Simulation summary

r²SCAN+DMFT at 600 K with a fixed double counting, paramagnetic predicts that Co3Mn [#59] has a paramagnet's gap by DMFT of 0.0 eV, a largest instantaneous local moment along one axis by DMFT of 3.10 μB and a lasting local moment by DMFT of 2.61 μB.

r²SCAN gives Co2ErB2 [#139] a shear modulus of 121 GPa and a Young's modulus of 288 GPa.

r²SCAN+rVV10 gives FeB-type manganese monoboride a magnetic moment of 1.04 μB/atom. Experiment gives it a saturation moment per atom of 0.96 μB.

r²SCAN predicts that Na2B12H12 [P21/c] has a volume of 9.8 Å³/atom. Experiment gives it a volume of 10.06 Å³/atom (293 K, diffraction).

AMSET (on r²SCAN's bands) predicts that HgAg2SiTeS3 [#8] has a mobility of electrons in the cell of 96.1 cm²/(V s) and a mobility of holes in the cell of 12.5 cm²/(V s).

r²SCAN predicts that Y2NiSn6 [Amm2] has a shear modulus of 44 GPa and a Young's modulus of 109 GPa.

r²SCAN predicts that Tc2VGe [#225] has a shear modulus of 112 GPa and a Young's modulus of 295 GPa.

diffusion Monte Carlo on cohesion (with LDA's fixed nodes) gives matlockite-type barium chloride fluoride a cohesive energy by diffusion Monte Carlo of 5.006 eV per atom.

r²SCAN predicts that Pb3HgZr5 [#193] has a formation energy of -0.39 eV/atom.

r²SCAN gives clinopyroxene calcium magnesium metasilicate a density of 3.28 g/cm³, an energy above competing phases of -16 meV/atom and a cohesive energy of 6.20 eV/atom. Measurements on CaMgSi2O6 (C2/c) find a density of 3.31 g/cm³ (diopside, single crystal, 298 K).

r²SCAN gives chalcopyrite CdSnP2 [I-42d] a bulk modulus of 65 GPa.

r²SCAN+U predicts that Ti3FeNaO8 [#8] has a largest atomic moment of 3.88 μB, a magnetisation of 0.00 T and a lead of parallel spins over the best other order of -94 meV per magnetic atom.

r²SCAN gives the (100) surface of InPt8 [#139] a surface energy of 1.83 J/m2.

r²SCAN gives the (310) surface of pentaborane(9) [#107] a surface energy of 0.02 J/m2.

r²SCAN gives chromium(III) telluride [#163] a largest atomic moment of 3.36 μB, a magnetisation of 0.55 T, a size of the spin polarisation at Fermi level of 77 % and a lead of parallel spins over the best other order of 34 meV per magnetic atom. As measured, Cr2Te3 (P-31c) has an ordered moment of 2.6 μB (trigonal, Cr-deficient NiAs-type, for Cr, neutron diffraction) and a net moment of 0.8 μB/atom (from magnetisation measurements).

PBEsol+DMFT at 600 K predicts that Ge2VO6 [C2/c] has a magnetic ions' share of the states at the poorer edge of the gap by DMFT, taken as 0 if there is no gap or a wide band sets it of 79 %.

HSE06 predicts that Ti3Nd2O8Cl2 [#60] (remark: 4f levels left out) has a calculated least direct gap of 4.66 eV.

r²SCAN+rVV10 gives calcium dihydrogen arsenate [#2] a magnetic moment of 0.00 μB/atom.

r²SCAN+rVV10 gives Al2CTe [#122] a formation energy of -0.26 eV/atom.

r²SCAN gives IrY2O6 [#14] a largest atomic moment of 1.14 μB, a magnetisation of 0.00 T and a lead of parallel spins over the best other order of -30 meV per magnetic atom.

r²SCAN predicts that the (100) surface of ZnRh2O4 [Fd-3m] (remark: may be polar) has a surface energy of 1.91 J/m2.

r²SCAN predicts that the (11-20) surface of Mn3W2Si [#194] has a surface energy of 2.44 J/m2.

G0W0 from HSE06 gives Ga2GeS [I-42d] a least direct gap by G0W0 from HSE06 of 1.79 eV and an excess of the least direct gap over the band gap by G0W0 from HSE06 of 0.00 eV.

r²SCANh gives Zn2SrN2 [#164] a calculated band gap of 1.60 eV. As measured, it has a band gap of 1.6 eV (powder).

r²SCAN+rVV10 gives Hg3Tl2Te4 [#15] a formation energy of -0.24 eV/atom.

HSE06 gives Magnéli phase V5O9 (remark: the magnetic order is undecided) a magnetic moment of 0.50 μB/atom.

HSE06 gives NaB3S5 [P1] a calculated band gap of 3.44 eV.

r²SCAN predicts that oP10-chromium tetraboride has a shear modulus of 280 GPa and a Young's modulus of 632 GPa.

r²SCAN+rVV10 predicts that IrCa2O5 [#62] has a magnetic moment of 0.00 μB/atom.

r²SCAN predicts that Fe4YGe2 [#136] has a largest atomic moment of 2.70 μB, a magnetisation of 1.09 T, a size of the spin polarisation at Fermi level of 31 % and a lead of parallel spins over the best other order of 40 meV per magnetic atom. As measured, Fe4YGe2 (Pnnm) has an ordered moment of 0.63 μB (polycrystal, for Fe, 1.5 K, neutron powder diffraction).

HSE06 gives CuMg2InSe4 [I-42m] a calculated least direct gap of 1.90 eV.

r²SCAN predicts that the (114) surface of Al2Au7Li [#139] has a surface energy of 0.92 J/m2.